Simulation summary

Q: What does HSE06@PBE give for GeS in Cmcm?
A: The computed E_gap is 0.86 eV.
Experimentally, GeS (orthorhombic layered, Pnma) has a band gap of 1.69 eV (80 K, optical absorption).

Q: What does DFT-PBE give for In2AlP3 in P3m1 (-1% biaxial strain in the (11-20) plane) (remark: doubtful)?
A: The average high-frequency dielectric constant is 9.927 and the long-wavelength refractive index n∞ averaged over polarisation directions is 3.151.